γ-stannous fluoride was studied in PBE, where its mean atomic volume equals 20 Å³ per atom. When SnF2 (P212121) is measured, the volume is 18.11 Å³/atom (diffraction).
iron in I4/mmm was studied in EAM (force field) (remark: doubtful), where its mean atomic volume equals 12 Å³ per atom. In the lab, Fe (Im-3m) shows a volume of 11.70 Å³/atom (8 K, diffraction).
gamma-tungsten trioxide was studied in PBEsol (remark: doubtful: it includes the strain energy of another functional's geometry), where its E_f equals -2.2 eV atom⁻¹. In the lab, it shows a formation enthalpy of -840 kJ/mol (yellow, 298 K).
Within rev-vdW-DF2, Mo4S3Se3Te2 in P3m1 is found to have a computed Eg (direct) of 0.799 eV.
Li2TiTeO6 in Pmm2 was studied in CHGNet 0.3.0 (machine-learned potential), where its mean atomic volume equals 12 Å³ per atom.
Within GW (G0W0@PBE), gallium arsenide is found to have a computed bandgap energy of 1.4 eV. In the lab, it shows a band gap of 1.42 eV (300 K, bulk).
Within PET-OMat-S (machine-learned potential), NbVAsP in Imm2 is found to have an E_f of -0.7 eV atom⁻¹.
Within r2SCAN, ordered AlAs0.875Sb0.125 in Pm (-2.4% uniaxial strain parallel to [010]) is found to have an effective mass of electrons of 0.31 mₑ.
In2NAs in P-4m2 (at the lattice parameters of In2NP) was studied in PBEsol, where its single-crystal elastic constant C44 equals 24.74 GPa, its ν_VRH equals 0.402, its polycrystalline longitudinal sound velocity equals 4.538 km/s, its transverse sound velocity vt of the polycrystalline aggregate equals 1.840 km/s and its ΘD (elastic) equals 228.5 K.
Within r²SCAN+D3(BJ), bismuth tellurochloride in P63mc (+1.5% uniaxial strain parallel to [0001]) is found to have an average strain perpendicular to the loading direction of -0.246 %.
NbWCr2N2 in P4mm was studied in PBE, where its mean atomic volume equals 11 Å³ per atom.
Within PET-MAD-S 1.6 (machine-learned potential), LaAuGa3 in I-4m2 is found to have a single-crystal elastic constant C44 of 29.00 GPa, a ν_VRH of 0.321, a polycrystalline longitudinal sound velocity of 3.732 km/s, a transverse sound velocity vt of the polycrystalline aggregate of 1.917 km/s and a ΘD (elastic) of 234.8 K.
Within PBE+SOC, In5Sn in R32 (-2% biaxial strain in the (0001) plane) is found to have a mean atomic volume of 28 Å³ per atom.
Nb2Cr2CN in P4mm (-1.5% biaxial strain in the (001) plane) was studied in LDA, where its mean atomic volume equals 11 Å³ per atom.
Within PBE, a 2D sheet of germanium monosulfide is found to have a computed Eg (direct) of 1.878 eV.
Within Stillinger-Weber (force field), ordered CdS0.5Se0.5 in Pmn21 (+3.6% shear, axes [100] and [010]) is found to have a strain energy of 3.865 meV per atom and a shear stress τ of 1.310 GPa.
Within PBE, ordered Hf0.6Zr0.4C in C2/m (under uniaxial strain of +1.6% in the [001] direction, other dimensions fixed) is found to have an avg. NN distance rNN of 2.340 Å, a d_min(C–first shell) of 2.337 Å and a maximum distance from C to its first-shell neighbors of 2.362 Å.
Within PET-OMAD-S (machine-learned potential), Zr2Ti4NbN7 in R-3m (+0.5% (0001) biaxial strain) is found to have a mean atomic volume of 10 Å³ per atom.
Within PBE+D3(BJ), α-titanium nitride bromide in Pmmn (-0.75% (001) biaxial strain) (remark: doubtful) is found to have a direction-averaged hole mass mh (harmonic mean) of 0.319 mₑ.
ordered W0.5Mo0.5O3 in P21/m (-2% (001) biaxial strain) was studied in rVV10, where its a equals 3.797 Å, its cell length b equals 3.670 Å, its lattice parameter c equals 14.68 Å, its crystallographic density Dx equals 6.102 g/cc, its avg. NN distance rNN equals 1.788 Å and its d_min(Mo–first shell) equals 1.690 Å.
TiTa2NbO8 in Immm was studied in PBEsol, where its density of states within about 0.4 eV of the Fermi energy equals 0.520 states/eV per atom.
CaPbTe2 in P4/mmm (+2.4% biaxial strain in the (001) plane, other dimensions held) was studied in optB88-vdW, where its direction-averaged hole mass mh (harmonic mean) equals 0.189 mₑ, its strain energy equals 11.99 meV per atom and its average in-plane stress (tensile positive) equals 2.166 GPa.
ordered Zr0.5Ti0.5O2 in P2/c (+1% (010) biaxial strain) was studied in PBE, where its effective mass of electrons equals 0.75 mₑ.
AuPdNi2 in I-4m2 was studied in EAM (force field), where its mean atomic volume equals 14 Å³ per atom.
Within PBE, a 2D sheet of SnGeRhVTe6 (remark: doubtful: the gap is so narrow that the bands may be crossed or inverted) is found to have a computed bandgap energy of 0.0 eV.
Pd4S5F3 in Imm2 (3 GPa) was studied in PBE, where its mean atomic volume equals 16 Å³ per atom.
Within PBE, CoFeB in Ima2 is found to have a net magnetic moment μ of 1.0 Bohr magnetons per atom.
triclinic bismuth niobate was studied in r2SCAN, where its E_f equals -2.3 eV atom⁻¹.
Sr2TeO5 in C2/c was studied in SevenNet-0 (machine-learned potential), where its G_Hill equals 46.56 GPa, its Young's modulus E in the Hill approximation equals 118.9 GPa, its ν_VRH equals 0.277, its polycrystalline longitudinal sound velocity equals 5.298 km/s, its transverse sound velocity vt of the polycrystalline aggregate equals 2.944 km/s and its ΘD (elastic) equals 397.7 K.
Within LDA, Ta3B2Si in P-3m1 (+2.4% uniaxial strain parallel to [0001]) is found to have a density of states within about 0.2 eV of the Fermi energy of 0.415 states/eV per atom, a strain energy of 4.021 meV per atom and a σ (uniaxial, tension positive) of 3.997 GPa.
Within PBE, white tin (tin) (+3% (001) biaxial strain) (remark: doubtful) is found to have a strain energy of 13.43 meV per atom.
Within PBEsol, lutetium nickel borocarbide in I4/mmm (+1.2% (110) biaxial strain) is found to have an a of 3.441 Å, a lattice parameter c of 10.60 Å, a crystallographic density Dx of 8.631 g/cc, an avg. NN distance rNN of 1.841 Å, a d_min(C–first shell) of 1.498 Å and a maximum distance from C to its first-shell neighbors of 1.498 Å. Experimentally, unstrained LuNi2B2C (I4/mmm) has a = 3.463 Å (298 K).